First-principles data

With r²SCAN+rVV10, we obtain for K2PdF6 [P-3m1] a formation energy of -2.37 eV per atom. As measured, it has a formation enthalpy of -2040 kJ/mol (at 298 K, by solution calorimetry).

With r²SCAN+rVV10, we obtain for Rb3Au3As2 [R-3m] a formation energy of -0.55 eV per atom.

Calculations on Tb2TaB6 [P6/mmm] with PBE yield a formation energy of -0.66 eV per atom.

With PBE, we obtain for monoclinic Li5SiN3 [C2/m] a formation energy of -0.76 eV per atom.

With r²SCAN+rVV10, we obtain for tetragonal CuMg2GaS4 [I-4] a formation energy of -1.16 eV per atom.

With PBE, we obtain for cubic WFe2Be [Fm-3m] a formation energy of -0.11 eV per atom.

With r²SCAN+D4, we obtain for trigonal Ge2Sb2Te4Se [P3m1] a formation energy of -0.10 eV per atom.

Calculations on cubic KBaBi [F-43m] with r²SCAN+rVV10 yield a formation energy of -0.87 eV per atom.

With r²SCAN+rVV10, we obtain for tetragonal Mg2HgZn2Se5 [I-4m2] a formation energy of -0.94 eV per atom.

Calculations on TaNi3 [P63/mmc] with r2SCAN yield a formation energy of -0.32 eV per atom.

Calculations on cubic LiB6 [Pm-3m] with PBE yield a formation energy of 0.02 eV per atom.

With r2SCAN, we obtain for O3-NaScO2 [R-3m] a formation energy of -3.11 eV per atom.

Calculations on monoclinic KAlSi3O8 [C2] with r²SCAN0 yield a formation energy of -3.11 eV per atom. Experimentally, KAlSi3O8 (sanidine, C2/m) has a formation enthalpy of -3959.6 kJ/mol (298.15 K).

Calculations on cubic CaAuSb [F-43m] with PBE yield a formation energy of -0.82 eV per atom.

With r²SCAN+rVV10, we obtain for orthorhombic BaCdSe2 [Pnma] a formation energy of -1.56 eV per atom.

Calculations on monoclinic KScW2O8 [P2/c] with r2SCAN yield a formation energy of -2.70 eV per atom.

Calculations on orthorhombic CrGaB [Cmcm] with PBE yield a formation energy of -0.21 eV per atom.

Calculations on rhombohedral K2MgSc2S5 [R3m] with r²SCAN+rVV10 yield a formation energy of -1.96 eV per atom.

With r²SCAN+U, we obtain for tetragonal CrTcF6 [P4/m] a formation energy of -2.57 eV per atom.

With r2SCAN, we obtain for NaIrIn4 [Fmmm] (no spin) a formation energy of -0.19 eV per atom.

Calculations on orthorhombic CoO(OH) [Pnma] with r²SCAN+rVV10 yield a formation energy of -1.30 eV per atom.

With r2SCAN, we obtain for BaTl [Pm-3m] a formation energy of -0.51 eV per atom.

With r²SCAN+U, we obtain for orthorhombic CsCoO2 [P2_12_12_1] a formation energy of -1.38 eV per atom.

With HSE06, we obtain for monoclinic Li4Fe6O11 [C2] a formation energy of -1.86 eV per atom.